Computed values

Crystal; Space group; Case; Method; Atomic volume [Å³ per atom]; expt.
Sb4MnSe8; #166; +2.4% biaxial strain in the (0001) plane; SevenNet-l3i5 (machine-learned potential); 27.6; -
rock-salt BaS; Fm-3m; -; mBEEF; 33.5; volume = 32.58 Å³/atom (diffraction)
YFeGa5; #123; -; PBEsol; 16.7; -
V2TiSi2C5; P3m1; +0.5% biaxial strain in the (0001) plane; r2SCAN; 11.4; -